Relaxed structures from a DFT study of P on O's site in Sc2O3 (Ia-3)

They can include metastable forms and reference structures, such as a clean host or a free molecule. Learned potentials proposed many of the starting structures, and made any amorphous part.

A periodic cell (O47PSc32, charge +7), relaxed in r2SCAN with forces of up to 0.24 eV/Å left:
80
Lattice="0 0 -9.8336 0 9.8336 0 9.8336 0 0" pbc="T T T"
Sc 4.92 0.039 -9.782
Sc 7.314 2.216 -9.755
Sc 4.982 4.97 -9.805
Sc 7.383 7.066 -9.796
Sc 2.606 2.966 -9.722
Sc 0.009 4.928 -9.749
Sc 2.615 7.649 -9.675
Sc 9.792 0.002 -9.393
O 3.39 1.273 -8.991
O 6.343 3.668 -8.868
O 1.404 6.205 -8.882
O 8.438 8.602 -8.81
O 8.854 1.472 -8.509
O 0.982 3.514 -8.526
O 5.894 6.35 -8.526
O 4.012 8.466 -8.496
O 6.171 0.99 -8.422
O 3.678 4.023 -8.41
O 8.561 5.867 -8.434
O 1.318 8.851 -8.387
Sc 4.961 2.527 -7.702
Sc 9.827 7.292 -7.679
Sc 2.136 4.94 -7.35
Sc 7.046 4.943 -7.359
Sc 2.855 0.008 -7.346
Sc 7.625 0.052 -7.302
Sc 0.018 2.526 -6.988
Sc 4.931 7.359 -7.012
O 4.03 1.413 -6.266
O 8.553 3.974 -6.316
O 3.659 5.86 -6.308
O 6.195 8.886 -6.301
O 1.361 0.986 -6.235
O 5.866 3.544 -6.194
O 0.963 6.319 -6.2
O 8.853 8.403 -6.166
O 8.504 1.25 -5.799
O 1.407 3.654 -5.836
O 6.335 6.217 -5.839
O 3.521 8.579 -5.782
Sc 0.087 9.728 -5.192
Sc 2.659 2.253 -5.061
Sc 4.978 0.035 -4.99
Sc 9.831 4.942 -4.999
Sc 2.52 6.962 -4.956
Sc 7.303 7.67 -4.958
Sc 7.361 2.815 -4.94
Sc 4.952 4.945 -4.904
O 6.298 1.313 -3.963
O 3.585 3.668 -3.962
O 1.338 8.435 -3.992
O 8.478 6.303 -3.941
O 8.899 3.598 -3.682
O 3.614 1.034 -3.604
O 3.994 6.342 -3.597
O 5.883 8.474 -3.614
O 6.244 4.012 -3.525
O 1.322 5.73 -3.525
O 8.693 9.111 -3.27
O 0.701 1.034 -3.136
Sc 4.966 2.552 -2.792
Sc 0.09 7.097 -2.832
Sc 2.508 9.537 -2.792
Sc 7.67 4.995 -2.461
Sc 6.773 0.028 -2.439
P 9.62 0.067 -2.353
Sc 2.885 4.916 -2.438
Sc 9.778 2.852 -2.17
Sc 4.962 7.326 -2.077
O 0.667 8.999 -1.47
O 8.757 0.929 -1.422
O 6.258 5.904 -1.354
O 5.905 1.426 -1.259
O 4.054 3.567 -1.259
O 1.366 3.888 -1.347
O 3.576 8.831 -1.342
O 8.992 6.353 -1.244
O 8.426 3.654 -0.972
O 3.562 6.207 -0.9
O 6.289 8.585 -0.909

A periodic cell (O47PSc32, charge +6, atomic moments summing to 0.4 μB), relaxed in r2SCAN with forces of up to 0.23 eV/Å left:
80
Lattice="0 0 -9.8336 0 9.8336 0 9.8336 0 0" pbc="T T T"
Sc 4.922 0.037 -9.77
Sc 7.308 2.205 -9.762
Sc 2.571 2.917 -9.755
Sc 4.975 4.954 -9.807
Sc 7.394 7.071 -9.801
Sc 0.021 4.943 -9.74
Sc 2.641 7.641 -9.659
Sc 0.029 0.08 -9.432
O 3.467 1.292 -8.927
O 6.346 3.667 -8.872
O 1.416 6.219 -8.873
O 8.478 8.622 -8.846
O 8.85 1.49 -8.514
O 0.981 3.523 -8.522
O 5.899 6.341 -8.527
O 4.035 8.459 -8.493
O 6.191 0.979 -8.423
O 3.673 4.018 -8.422
O 8.566 5.89 -8.422
O 1.348 8.872 -8.418
Sc 4.954 2.523 -7.717
Sc 0.012 7.324 -7.694
Sc 2.876 0.012 -7.351
Sc 2.151 4.94 -7.355
Sc 7.057 4.938 -7.358
Sc 7.656 0.039 -7.324
Sc 0.021 2.528 -6.988
Sc 4.948 7.355 -7.005
O 1.369 0.984 -6.253
O 8.562 3.976 -6.3
O 3.671 5.86 -6.299
O 6.208 8.893 -6.295
O 4.048 1.414 -6.25
O 5.889 3.536 -6.192
O 0.977 6.335 -6.195
O 8.864 8.394 -6.169
O 8.515 1.245 -5.808
O 1.419 3.653 -5.84
O 6.351 6.213 -5.837
O 3.532 8.57 -5.821
Sc 0.113 9.722 -5.192
Sc 2.665 2.246 -5.074
Sc 4.952 0.014 -4.976
Sc 0.018 4.937 -4.985
Sc 7.389 2.803 -4.92
Sc 4.968 4.936 -4.907
Sc 2.531 6.992 -4.932
Sc 7.315 7.675 -4.949
O 6.279 1.307 -3.969
O 3.585 3.664 -3.973
O 8.488 6.284 -3.944
O 1.382 8.48 -3.945
O 3.583 1.03 -3.597
O 8.95 3.573 -3.648
O 4.017 6.323 -3.603
O 5.865 8.457 -3.622
O 6.262 3.998 -3.517
O 1.345 5.754 -3.537
O 8.612 9.05 -3.312
O 0.526 1.002 -3.236
Sc 4.953 2.551 -2.799
Sc 0.099 7.104 -2.835
Sc 2.411 9.692 -2.623
Sc 6.722 0.022 -2.439
P 9.502 0.044 -2.394
Sc 2.897 4.925 -2.44
Sc 7.703 4.967 -2.448
Sc 0.009 2.815 -2.1
Sc 4.951 7.321 -2.08
O 8.628 0.889 -1.47
O 0.528 8.958 -1.514
O 6.265 5.894 -1.363
O 5.865 1.427 -1.258
O 4.037 3.557 -1.269
O 1.359 4.001 -1.334
O 3.562 8.831 -1.328
O 8.992 6.343 -1.249
O 8.454 3.636 -0.943
O 3.572 6.207 -0.902
O 6.273 8.575 -0.907

A periodic cell (O47PSc32, charge +7), relaxed in r2SCAN with forces of up to 0.19 eV/Å left:
80
Lattice="0 0 -9.8336 0 9.8336 0 9.8336 0 0" pbc="T T T"
Sc 4.939 0.065 -9.811
Sc 7.389 2.094 -9.806
Sc 2.492 2.85 -9.831
Sc 4.926 4.916 -9.795
Sc 9.793 4.898 -9.792
Sc 7.317 7.015 -9.773
Sc 9.768 9.704 -9.818
Sc 2.397 7.654 -9.493
O 3.456 1.298 -8.953
O 6.291 3.638 -8.928
O 8.409 8.535 -8.915
O 1.354 6.146 -8.82
O 8.941 1.329 -8.558
O 0.938 3.457 -8.576
O 5.808 6.31 -8.558
O 3.977 8.519 -8.553
O 6.19 0.944 -8.462
O 3.599 3.968 -8.482
O 8.512 5.848 -8.429
O 1.232 8.912 -8.347
Sc 4.937 2.484 -7.763
Sc 9.752 7.327 -7.697
Sc 7.704 0.014 -7.411
Sc 2.772 0.06 -7.366
Sc 2.071 4.848 -7.401
Sc 7.015 4.903 -7.383
Sc 4.951 7.407 -7.079
Sc 9.809 2.452 -7.024
O 3.635 5.854 -6.404
O 8.532 3.97 -6.289
O 6.194 8.917 -6.323
O 4.011 1.408 -6.233
O 5.82 3.545 -6.219
O 0.884 6.283 -6.205
O 8.902 8.453 -6.197
O 1.301 1.004 -6.108
O 6.311 6.234 -5.897
O 3.463 8.578 -5.857
O 8.431 1.258 -5.845
O 1.361 3.672 -5.839
Sc 2.508 6.953 -5.22
Sc 2.618 2.293 -5.133
Sc 7.332 2.789 -4.96
Sc 4.97 4.962 -4.974
Sc 7.354 7.713 -4.96
Sc 4.975 9.811 -4.997
Sc 9.725 9.805 -5.007
Sc 9.749 4.939 -4.944
O 6.205 1.315 -3.979
O 3.56 3.724 -4.016
O 8.352 6.169 -3.926
O 3.848 6.471 -3.651
O 5.883 8.462 -3.669
O 8.97 3.4 -3.649
O 6.229 4.015 -3.572
O 8.551 8.94 -3.552
O 1.244 6.277 -3.46
O 1.647 9.344 -3.453
O 3.426 1.198 -3.43
Sc 5.016 2.589 -2.77
Sc 9.459 7.366 -2.656
Sc 7.003 0.062 -2.476
P 2.52 0.383 -2.501
Sc 2.779 4.79 -2.498
Sc 2.394 7.568 -2.453
Sc 7.701 4.847 -2.439
Sc 5.196 7.275 -2.19
Sc 9.722 2.526 -2.047
O 3.457 9.265 -1.69
O 1.672 1.246 -1.566
O 8.614 0.904 -1.395
O 1.256 3.969 -1.434
O 6.187 5.78 -1.393
O 5.873 1.442 -1.294
O 3.95 3.629 -1.313
O 8.76 6.245 -1.227
O 3.438 6.471 -1.086
O 0.969 8.129 -1.146
O 6.241 8.548 -0.979
O 8.448 3.589 -0.934

A periodic cell (O95PSc64, charge +7), relaxed in r2SCAN:
160
Lattice="-9.8336 -9.8336 0 -9.8336 0 -9.8336 0 -9.8336 -9.8336" pbc="T T T"
O -11.26 -11.129 -18.711
O -13.837 -13.372 -18.38
O -16.048 -15.696 -18.273
Sc -12.011 -9.841 -17.255
Sc -12.667 -14.757 -17.207
Sc -14.776 -12.318 -16.858
Sc -9.859 -7.349 -16.865
O -13.491 -10.797 -16.151
O -15.641 -18.27 -16.072
O -16.047 -13.815 -16.129
O -13.838 -16.132 -16.033
O -10.835 -11.3 -16.026
O -8.485 -8.855 -16.042
O -18.282 -16.031 -15.677
O -13.367 -13.475 -15.694
O -11.188 -8.613 -15.65
Sc -9.782 -9.956 -15.072
Sc -17.021 -17.423 -14.922
Sc -12.404 -12.015 -14.831
Sc -12.315 -16.862 -14.746
Sc -14.759 -14.737 -14.743
Sc -17.22 -12.634 -14.723
O -8.547 -11.262 -13.866
O -13.386 -18.369 -13.799
O -16.128 -16.007 -13.797
O -11.222 -13.408 -13.803
O -13.378 -8.56 -13.827
O -10.796 -16.129 -13.471
O -13.782 -11.242 -13.467
O -10.774 -6.29 -13.529
O -8.53 -13.94 -13.403
O -15.69 -13.34 -13.445
O -6.272 -8.806 -13.434
O -13.465 -15.671 -13.343
O -18.4 -13.853 -13.33
O -11.008 -10.585 -13.131
O -9.164 -8.83 -12.993
Sc -9.789 -12.614 -12.711
Sc -7.338 -10.19 -12.687
Sc -14.718 -17.159 -12.619
Sc -11.961 -14.789 -12.274
Sc -16.835 -14.71 -12.292
Sc -12.945 -9.837 -12.291
Sc -2.817 -9.837 -12.283
Sc -12.017 -4.843 -12.327
P -10.077 -9.8 -12.219
Sc -9.845 -17.224 -11.952
Sc -4.888 -12.361 -11.954
Sc -9.932 -7.011 -11.999
Sc -14.78 -12.314 -11.912
O -9.193 -10.698 -11.343
O -10.937 -8.945 -11.281
O -11.144 -18.726 -11.212
O -8.553 -15.7 -11.215
O -13.429 -13.787 -11.209
O -6.324 -10.877 -11.205
O -16.024 -10.766 -11.21
O -8.497 -5.981 -11.211
O -10.69 -13.318 -11.096
O -18.734 -11.234 -11.093
O -13.771 -8.427 -11.106
O -4.018 -8.45 -11.122
O -5.822 -6.265 -11.108
O -10.794 -3.55 -11.112
O -11.245 -16.026 -10.773
O -16.141 -13.454 -10.751
O -6.313 -13.503 -10.77
O -3.586 -11.13 -10.773
O -11.271 -6.225 -10.808
O -13.357 -11.111 -10.748
Sc -4.922 -9.819 -9.85
Sc -7.397 -16.889 -9.836
Sc -9.83 -14.802 -9.808
Sc -4.943 -14.77 -9.828
Sc -14.7 -14.716 -9.828
Sc -12.303 -12.653 -9.82
Sc -17.228 -11.937 -9.827
Sc -14.791 -9.849 -9.777
Sc -0.015 -9.826 -9.83
Sc -12.399 -7.66 -9.751
Sc -2.467 -7.718 -9.841
Sc -9.868 -4.881 -9.786
Sc -12.321 -2.799 -9.825
Sc -7.22 -12.071 -9.673
Sc -7.245 -6.867 -9.727
Sc -9.893 -9.87 -9.41
O -6.482 -8.577 -9.024
O -8.438 -13.487 -8.876
O -16.158 -8.561 -8.876
O -13.368 -6.196 -8.892
O -3.528 -6.204 -8.887
O -8.467 -3.645 -8.914
O -11.242 -11.097 -8.848
O -10.815 -8.385 -8.553
O -8.894 -6.337 -8.559
O -8.897 -16.165 -8.528
O -13.801 -13.335 -8.537
O -15.708 -11.23 -8.508
O -5.835 -11.226 -8.529
O -8.52 -10.861 -8.468
O -0.987 -8.444 -8.516
O -11.147 -4.002 -8.451
O -11.127 -13.807 -8.436
O -13.474 -8.876 -8.423
O -3.701 -8.903 -8.449
O -6.181 -5.827 -8.416
O -8.574 -0.939 -8.373
Sc -9.855 -2.493 -7.758
Sc -9.861 -12.377 -7.662
Sc -14.766 -7.352 -7.735
Sc -4.903 -7.36 -7.714
Sc -7.712 -14.764 -7.37
Sc -16.849 -9.864 -7.384
Sc -7.755 -4.917 -7.369
Sc -2.814 -4.918 -7.375
Sc -12.018 -9.818 -7.275
Sc -7.035 -9.828 -7.345
Sc -9.839 -7.364 -6.995
Sc -4.926 -2.487 -7.014
O -13.49 -10.789 -6.308
O -8.579 -8.924 -6.347
O -5.881 -8.454 -6.252
O -11.149 -5.867 -6.326
O -1.301 -5.88 -6.322
O -6.212 -4.005 -6.335
O -8.889 -13.357 -6.191
O -10.805 -11.237 -6.2
O -3.989 -6.335 -6.216
O -8.922 -3.552 -6.232
O -6.336 -11.126 -5.863
O -11.25 -8.547 -5.852
O -8.456 -6.225 -5.867
O -3.539 -3.642 -5.85
O -6.341 -1.28 -5.768
Sc -9.846 -14.696 -4.955
Sc -14.678 -9.827 -4.965
Sc -4.967 -9.831 -4.965
Sc -2.497 -7.044 -4.962
Sc -9.86 -4.988 -4.976
Sc -7.356 -2.916 -4.997
Sc -12.305 -11.956 -4.896
Sc -9.849 -9.854 -4.892
Sc -7.396 -7.745 -4.91
Sc -4.916 -4.934 -4.924
O -8.458 -11.134 -3.958
O -6.31 -6.23 -3.992
O -1.413 -3.628 -3.977
O -8.901 -8.444 -3.639
O -3.625 -5.874 -3.552
O -5.888 -3.537 -3.629
O -4.038 -1.378 -3.622
O -11.149 -10.787 -3.512
O -6.198 -8.915 -3.535
Sc -9.839 -12.286 -2.782
Sc -4.949 -7.357 -2.831
Sc -7.012 -4.993 -2.452
Sc -7.734 -9.837 -2.447
O -3.649 -3.992 -1.395
O -5.851 -6.346 -1.284
O -8.463 -8.555 -0.936

A periodic cell (O95PSc64, charge +6, atomic moments summing to 0.4 μB), relaxed in r2SCAN:
160
Lattice="-9.8336 -9.8336 0 -9.8336 0 -9.8336 0 -9.8336 -9.8336" pbc="T T T"
O -11.26 -11.121 -18.709
O -13.839 -13.369 -18.379
O -16.049 -15.691 -18.276
Sc -12.668 -14.75 -17.206
Sc -11.999 -9.832 -17.246
Sc -9.855 -7.348 -16.865
Sc -14.767 -12.314 -16.849
O -15.635 -18.274 -16.074
O -16.047 -13.81 -16.134
O -13.486 -10.787 -16.146
O -8.479 -8.85 -16.059
O -13.84 -16.127 -16.035
O -10.83 -11.295 -16.016
O -18.276 -16.027 -15.685
O -13.364 -13.468 -15.687
O -11.177 -8.609 -15.657
Sc -9.755 -9.954 -15.063
Sc -17.016 -17.425 -14.932
Sc -12.4 -11.999 -14.816
Sc -12.32 -16.865 -14.747
Sc -14.761 -14.734 -14.742
Sc -17.227 -12.63 -14.733
O -13.404 -18.373 -13.804
O -16.135 -16.004 -13.804
O -11.221 -13.409 -13.808
O -8.492 -11.204 -13.805
O -13.391 -8.553 -13.834
O -10.797 -16.129 -13.473
O -15.694 -13.338 -13.452
O -13.822 -11.247 -13.475
O -10.738 -6.303 -13.489
O -8.526 -13.921 -13.399
O -6.301 -8.812 -13.438
O -13.471 -15.674 -13.343
O -18.394 -13.83 -13.347
O -11.102 -10.637 -13.171
O -9.354 -8.848 -13.092
Sc -9.787 -12.592 -12.711
Sc -14.734 -17.162 -12.624
Sc -7.463 -9.998 -12.482
Sc -11.961 -14.784 -12.276
Sc -16.841 -14.7 -12.291
Sc -13.006 -9.833 -12.29
P -10.211 -9.811 -12.252
Sc -2.822 -9.835 -12.291
Sc -11.993 -4.859 -12.316
Sc -9.845 -17.218 -11.954
Sc -4.901 -12.348 -11.961
Sc -14.788 -12.322 -11.909
Sc -9.868 -7.04 -11.927
O -9.349 -10.737 -11.378
O -11.086 -8.969 -11.325
O -11.146 -18.724 -11.219
O -8.553 -15.693 -11.221
O -13.433 -13.79 -11.212
O -6.329 -10.871 -11.188
O -16.038 -10.764 -11.217
O -8.514 -5.853 -11.192
O -10.698 -13.331 -11.11
O -18.741 -11.229 -11.098
O -13.819 -8.419 -11.103
O -4.02 -8.445 -11.125
O -5.846 -6.274 -11.116
O -10.797 -3.537 -11.11
O -11.245 -16.027 -10.774
O -16.145 -13.451 -10.752
O -6.311 -13.5 -10.773
O -3.584 -11.126 -10.778
O -11.254 -6.23 -10.786
O -13.383 -11.113 -10.745
Sc -7.4 -16.878 -9.84
Sc -9.833 -14.792 -9.816
Sc -4.938 -14.764 -9.834
Sc -14.719 -14.727 -9.827
Sc -12.296 -12.637 -9.824
Sc -17.235 -11.937 -9.831
Sc -14.806 -9.845 -9.779
Sc -4.911 -9.811 -9.837
Sc -0.019 -9.823 -9.831
Sc -12.403 -7.664 -9.763
Sc -2.468 -7.717 -9.843
Sc -7.295 -6.926 -9.767
Sc -9.861 -4.868 -9.78
Sc -12.322 -2.794 -9.828
Sc -7.2 -12.069 -9.662
Sc -9.826 -9.786 -9.453
O -6.4 -8.557 -8.96
O -8.438 -13.477 -8.885
O -11.206 -11.069 -8.887
O -16.166 -8.551 -8.878
O -13.368 -6.194 -8.894
O -3.532 -6.202 -8.892
O -8.466 -3.631 -8.896
O -10.833 -8.369 -8.554
O -8.901 -6.323 -8.553
O -8.9 -16.154 -8.532
O -13.799 -13.337 -8.545
O -15.712 -11.234 -8.526
O -5.817 -11.223 -8.52
O -8.498 -10.838 -8.491
O -0.978 -8.435 -8.523
O -11.125 -13.795 -8.44
O -13.483 -8.878 -8.432
O -3.678 -8.898 -8.447
O -6.201 -5.837 -8.437
O -11.151 -3.984 -8.438
O -8.576 -0.931 -8.383
Sc -9.857 -12.345 -7.69
Sc -4.917 -7.358 -7.725
Sc -14.766 -7.35 -7.738
Sc -9.852 -2.485 -7.745
Sc -7.718 -14.755 -7.373
Sc -16.847 -9.864 -7.394
Sc -7.741 -4.914 -7.37
Sc -2.81 -4.919 -7.378
Sc -12.008 -9.823 -7.305
Sc -7.023 -9.814 -7.349
Sc -9.847 -7.352 -7.001
Sc -4.925 -2.486 -7.025
O -8.579 -8.914 -6.358
O -13.49 -10.782 -6.309
O -11.152 -5.858 -6.321
O -1.295 -5.877 -6.314
O -6.206 -4 -6.325
O -8.897 -13.353 -6.204
O -10.804 -11.233 -6.213
O -5.882 -8.441 -6.236
O -3.975 -6.336 -6.215
O -8.909 -3.53 -6.214
O -6.336 -11.121 -5.867
O -11.255 -8.544 -5.859
O -8.461 -6.215 -5.867
O -3.532 -3.639 -5.859
O -6.334 -1.288 -5.823
Sc -4.973 -9.825 -4.969
Sc -9.856 -4.973 -4.973
Sc -7.341 -2.874 -4.967
Sc -9.843 -14.703 -4.943
Sc -12.304 -11.954 -4.905
Sc -14.713 -9.852 -4.948
Sc -9.851 -9.848 -4.906
Sc -7.401 -7.735 -4.915
Sc -2.475 -7.043 -4.944
Sc -4.907 -4.933 -4.931
O -8.461 -11.125 -3.969
O -6.311 -6.224 -3.998
O -1.412 -3.63 -3.977
O -8.907 -8.44 -3.646
O -5.869 -3.55 -3.631
O -4.026 -1.387 -3.628
O -11.147 -10.78 -3.522
O -6.207 -8.907 -3.536
O -3.613 -5.873 -3.546
Sc -9.842 -12.283 -2.791
Sc -4.956 -7.345 -2.839
Sc -7.74 -9.834 -2.454
Sc -7.01 -4.982 -2.458
O -3.647 -3.989 -1.398
O -5.856 -6.334 -1.289
O -8.464 -8.55 -0.94

A periodic cell (O95PSc64, charge +7), relaxed in r2SCAN:
160
Lattice="-9.8336 -9.8336 0 -9.8336 0 -9.8336 0 -9.8336 -9.8336" pbc="T T T"
O -11.245 -11.116 -18.726
O -13.826 -13.345 -18.398
O -16.019 -15.673 -18.28
Sc -12.641 -14.733 -17.208
Sc -11.969 -9.838 -17.239
Sc -14.742 -12.265 -16.854
Sc -9.839 -7.37 -16.845
O -13.817 -16.118 -16.051
O -16.03 -13.777 -16.149
O -13.456 -10.755 -16.138
O -15.609 -18.283 -16.048
O -10.743 -11.235 -16.03
O -8.503 -8.86 -15.921
O -18.253 -16.025 -15.697
O -13.34 -13.431 -15.713
O -11.205 -8.587 -15.663
Sc -16.998 -17.374 -14.971
Sc -9.935 -9.885 -14.863
Sc -12.304 -16.857 -14.772
Sc -14.727 -14.681 -14.756
Sc -9.919 -14.747 -14.774
Sc -12.356 -11.928 -14.763
Sc -19.641 -14.731 -14.738
Sc -17.206 -12.604 -14.734
O -13.443 -18.369 -13.808
O -16.095 -15.99 -13.816
O -11.304 -13.465 -13.76
O -13.348 -8.533 -13.803
O -10.78 -16.121 -13.466
O -15.688 -13.321 -13.461
O -13.792 -11.199 -13.454
O -10.661 -6.452 -13.464
O -13.447 -15.67 -13.37
O -11.088 -10.726 -13.373
O -18.383 -13.808 -13.337
O -8.575 -13.393 -13.307
O -8.169 -10.372 -13.29
O -6.392 -8.691 -13.275
Sc -14.668 -17.075 -12.597
Sc -10.208 -12.317 -12.495
Sc -16.858 -14.698 -12.288
Sc -7.42 -12.148 -12.27
Sc -12.653 -9.81 -12.285
Sc -2.801 -9.8 -12.297
P -7.306 -9.488 -12.344
Sc -11.895 -4.927 -12.299
Sc -11.987 -14.806 -12.244
Sc -9.848 -17.225 -11.954
Sc -14.756 -12.273 -11.938
Sc -9.922 -7.282 -11.846
O -6.371 -10.433 -11.527
O -8.151 -8.618 -11.42
O -8.554 -15.651 -11.264
O -11.137 -18.73 -11.217
O -13.501 -13.817 -11.21
O -16.024 -10.75 -11.205
O -11.015 -8.931 -11.219
O -8.544 -5.909 -11.209
O -18.722 -11.213 -11.095
O -13.769 -8.421 -11.115
O -3.988 -8.421 -11.119
O -5.849 -6.275 -11.121
O -10.772 -3.529 -11.112
O -10.879 -13.415 -11.049
O -8.843 -11.56 -10.985
O -6.358 -13.217 -10.902
O -16.156 -13.44 -10.762
O -13.326 -11.113 -10.772
O -3.604 -11.132 -10.792
O -11.214 -6.217 -10.766
O -11.22 -16.059 -10.749
Sc -9.829 -19.646 -9.837
Sc -7.385 -16.874 -9.809
Sc -9.865 -14.801 -9.784
Sc -14.759 -14.728 -9.829
Sc -12.364 -12.663 -9.793
Sc -17.199 -11.927 -9.834
Sc -9.904 -9.991 -9.789
Sc -14.74 -9.835 -9.829
Sc -4.881 -9.766 -9.789
Sc -12.272 -7.755 -9.807
Sc -2.45 -7.711 -9.813
Sc -7.307 -6.969 -9.828
Sc -14.712 -4.936 -9.779
Sc -9.818 -4.886 -9.822
Sc -12.259 -2.805 -9.799
Sc -7.425 -12.023 -9.471
O -6.373 -8.551 -8.959
O -11.232 -11.151 -8.893
O -16.133 -8.531 -8.875
O -13.339 -6.195 -8.924
O -3.538 -6.206 -8.878
O -8.443 -3.627 -8.891
O -8.453 -13.523 -8.804
O -5.833 -11.182 -8.565
O -10.696 -8.507 -8.573
O -8.89 -6.347 -8.566
O -8.882 -16.175 -8.532
O -13.827 -13.372 -8.524
O -15.687 -11.198 -8.513
O -0.956 -8.437 -8.51
O -6.232 -5.872 -8.456
O -11.135 -13.831 -8.408
O -8.587 -10.783 -8.368
O -13.425 -8.88 -8.436
O -3.662 -8.895 -8.441
O -11.12 -3.971 -8.445
O -8.551 -0.905 -8.398
Sc -14.699 -7.36 -7.756
Sc -9.829 -2.455 -7.765
Sc -4.929 -7.355 -7.715
Sc -9.896 -12.349 -7.64
Sc -16.863 -9.829 -7.396
Sc -11.922 -9.817 -7.363
Sc -7.772 -4.977 -7.417
Sc -2.8 -4.946 -7.366
Sc -7.694 -14.756 -7.34
Sc -7.031 -9.785 -7.329
Sc -4.872 -2.462 -7.064
Sc -9.831 -7.39 -7.016
O -6.179 -4.022 -6.376
O -13.462 -10.775 -6.321
O -8.552 -8.874 -6.293
O -1.277 -5.889 -6.286
O -11.126 -5.833 -6.302
O -8.896 -13.368 -6.166
O -10.786 -11.223 -6.193
O -5.87 -8.418 -6.214
O -3.981 -6.32 -6.19
O -8.923 -3.534 -6.228
O -6.307 -11.094 -5.867
O -11.244 -8.535 -5.863
O -8.47 -6.171 -5.816
O -3.526 -3.633 -5.847
O -6.355 -1.284 -5.817
Sc -7.304 -2.917 -5.219
Sc -14.652 -9.874 -4.996
Sc -12.242 -11.969 -4.923
Sc -9.831 -9.828 -4.885
Sc -4.93 -9.814 -4.911
Sc -7.395 -7.725 -4.909
Sc -2.457 -7.043 -4.918
Sc -4.858 -4.947 -4.943
O -8.439 -11.103 -3.957
O -6.296 -6.18 -3.995
O -1.39 -3.665 -3.966
O -3.961 -1.399 -3.661
O -8.894 -8.433 -3.622
O -5.972 -3.409 -3.626
O -11.133 -10.782 -3.513
O -6.192 -8.857 -3.513
O -3.589 -5.838 -3.539
Sc -9.813 -12.272 -2.781
Sc -4.877 -7.393 -2.806
Sc -7.01 -5.107 -2.473
Sc -7.711 -9.816 -2.443
Sc -4.608 -2.575 -2.176
O -3.583 -4.047 -1.391
O -5.851 -6.252 -1.29
O -8.452 -8.522 -0.93

A periodic cell (O47PSc32, charge +7), relaxed in r2SCAN with forces of up to 0.28 eV/Å left:
80
Lattice="0 0 -9.8336 0 9.8336 0 9.8336 0 0" pbc="T T T"
Sc 2.432 2.811 -9.79
Sc 0.006 4.939 -9.77
Sc 7.353 7.028 -9.761
Sc 2.429 7.715 -9.804
Sc 9.798 9.77 -9.832
Sc 4.857 4.968 -9.747
O 3.484 1.262 -8.985
O 6.345 3.62 -8.893
O 8.446 8.496 -8.891
O 1.415 6.202 -8.847
O 8.857 1.351 -8.569
O 3.94 8.438 -8.573
O 6.208 0.895 -8.534
O 5.852 6.293 -8.513
O 0.911 3.531 -8.377
O 3.609 3.95 -8.383
O 8.537 5.801 -8.378
O 1.223 8.92 -8.386
Sc 4.936 2.393 -7.951
Sc 9.81 7.344 -7.718
Sc 2.8 9.775 -7.451
Sc 7.014 4.923 -7.382
Sc 2.164 4.954 -7.406
Sc 7.608 9.724 -7.45
Sc 9.584 2.435 -7.136
Sc 4.854 7.322 -7.08
O 4.107 1.177 -6.458
O 6.147 8.792 -6.336
O 5.598 3.526 -6.158
O 3.639 5.811 -6.187
O 0.911 6.204 -6.189
O 8.826 8.338 -6.194
O 8.495 3.878 -6.132
O 1.145 1.105 -6.042
O 8.206 1.153 -5.906
O 6.37 6.202 -5.881
O 3.415 8.503 -5.903
O 1.699 3.417 -5.442
Sc 4.011 2.641 -5.188
Sc 7.126 2.659 -5.085
Sc 4.881 9.602 -5.053
Sc 9.806 5.054 -4.928
Sc 2.395 7.05 -4.886
Sc 7.336 7.672 -4.895
Sc 9.558 9.648 -4.939
P 1.408 2.041 -4.828
Sc 5.031 5.28 -4.739
O 5.497 1.555 -4.152
O 2.551 1.477 -3.994
O 0.129 2.079 -3.977
O 1.291 8.646 -3.974
O 8.448 6.139 -3.919
O 3.903 3.904 -3.701
O 3.896 6.504 -3.582
O 5.852 8.482 -3.623
O 6.671 3.873 -3.527
O 1.238 5.839 -3.502
O 8.476 8.841 -3.482
Sc 9.828 7.372 -2.746
Sc 5.223 2.826 -2.497
Sc 2.775 4.992 -2.353
Sc 2.09 9.734 -2.39
Sc 7.698 5.085 -2.284
Sc 6.996 9.737 -2.346
Sc 4.881 7.41 -2.063
Sc 9.827 2.441 -1.904
O 3.638 8.98 -1.489
O 8.544 0.912 -1.396
O 6.133 5.829 -1.389
O 5.901 1.365 -1.327
O 1.26 3.977 -1.329
O 0.967 8.439 -1.274
O 8.902 6.364 -1.189
O 3.942 3.564 -1.147
O 1.366 1.28 -1.03
O 8.448 3.634 -1.015
O 3.514 6.258 -0.891
O 6.297 8.52 -0.912
Sc 7.378 2.085 -0.016
Sc 4.888 9.823 -0.021
